First-principles data

When ZnSe (F-43m) is measured, the shear modulus is 29.1 GPa, the Young's modulus is 70.3 GPa (polycrystal, CVD), the C11 is 85.9 GPa (295 K, ultrasonic pulse echo), the C12 is 50.7 GPa (cubic), the C44 is 44.05 GPa (cubic, single crystal, 298 K) and the Poisson's ratio is 0.28 (zinc blende).
Task: estimate the Stillinger-Weber (force field) result for zinc-blende ZnSe (space group F-43m).
Answer: Voigt–Reuss–Hill shear modulus 26.91 GPa, E_VRH 70.61 GPa, C11 92.64 GPa, C12 47.45 GPa, C44 30.25 GPa and polycrystalline Poisson's ratio ν (Hill average) 0.312